Computed values

Within LDA, rhombohedral Zr2C [R-3m] is found to have a volume of 16.5 Å³ per atom.

orthorhombic TiCuZnGa [Pmmm] was studied in r²SCAN+rVV10, where its volume equals 14.1 Å³ per atom.

monoclinic K2PdS3 [C2/m] was studied in optPBE-vdW, where its volume equals 24.0 Å³ per atom.

Within PBEsol, triclinic BeAg2SnTeSe3 [P1] is found to have a volume of 25.1 Å³ per atom.

monoclinic ordered SrZn1.5Cd0.5O3 [C2] was studied in HSE06, where its volume equals 13.1 Å³ per atom.

Within HSE06, monoclinic ordered Cd0.5Hg0.5Se0.75S0.25 [C2] is found to have a volume of 28.3 Å³ per atom.

Within vdW-DF-cx, monoclinic Tl2Pb2S3 [C2/m] (-1% (001) biaxial strain) is found to have a volume of 27.8 Å³ per atom.

Within BEEF-vdW, SnGe2C [R3m] (at 6 GPa) is found to have a volume of 19.0 Å³ per atom.

Within BEEF-vdW, cubic ordered Zr0.5Ti0.5Zn2 [F-43m] is found to have a volume of 16.3 Å³ per atom.

Within MACE-MPA-0 (machine-learned potential), tetragonal Au2Cu [I4/mmm] is found to have a volume of 16.1 Å³ per atom.

Within HSE06, trigonal CaInVF6 [P312] ([0001] axis strained uniaxially by -2.25%) is found to have a volume of 18.2 Å³ per atom.

Within LDA, tetragonal PbTa2O6 [P4/mmm] is found to have a volume of 13.5 Å³ per atom.

Within PBEsol, AgCuCdSiSe4 [I-4] (+2.4% uniaxial strain along [110]) is found to have a volume of 23.5 Å³ per atom.

Within r2SCAN, cubic Y2O3 [Ia-3] is found to have a volume of 14.9 Å³ per atom. As measured, Y2O3 (Ia-3) has a volume of 14.87 Å³/atom (diffraction).

Within r2SCAN, TaTiNb4Si4 [P4/m] (+0.5% biaxial strain in the (001) plane) is found to have a volume of 15.7 Å³ per atom.

Within HISS, trigonal Cr2O [P-3m1] (remark: not the ground state; doubtful) is found to have a volume of 9.3 Å³ per atom.